First-principles data

CsNaHgS$_2$ (Cmme) / MS0 / computed largest energy gap near the Fermi level: 3.020 eV / computed HOMO-LUMO gap: 3.020 eV
Sc3Zr5N8 (R-3m) / DFT-PBEsol / mean density of states in a window of roughly ±0.4 eV centred on E$_F$: 0.267 states/eV per atom
BeCdSe$_2$ (I$\bar{4}$2d) / DFT-PBEsol / computed energy gap: 1.79 eV
Ni$_2$Ag$_2$In$_5$Bi (P3m1), (11$\bar{2}$0) slab, 9.0 Å slab / optPBE-vdW / mean density of states in a window of roughly ±0.2 eV centred on E$_F$: 0.473 states/eV per atom
CuTiGe (I4/mmm), (100) slab, 10.8 Å slab / DFT-PBEsol / mean density of states in a window of roughly ±0.2 eV centred on E$_F$: 0.615 states/eV per atom
TaIr$_2$ (Cmmm), (010) slab, 18.0 Å slab / DFT-PBEsol / surface energy γ: 3.35 J m⁻²
Sr$_2$MgAu$_3$Ga$_4$ (P$\bar{4}$m2), $\mathrm{Va_{Au}}^{0}$ (5-fold site), 30-atom cell, chemical potentials of the pure elements / DFT-HSE06 (remark: doubtful: it includes the strain energy of another functional's geometry) / formation energy: 1.38 eV
β-lutetium disilicate, vanadium atom occupying a Si lattice site, 1 out of 6 / DFT-HSE06 / computed largest energy gap near the Fermi level: 3.062 eV / computed HOMO-LUMO gap: 3.062 eV / total spin moment per cell: 1 μ_B / largest single-site spin moment (m$_{max}$): 0.783 μ_B; vs experimental value: undoped Lu2Si2O7 (C2/m): optical gap = 7.15 eV (10 K, exciton peak in synchrotron VUV luminescence excitation)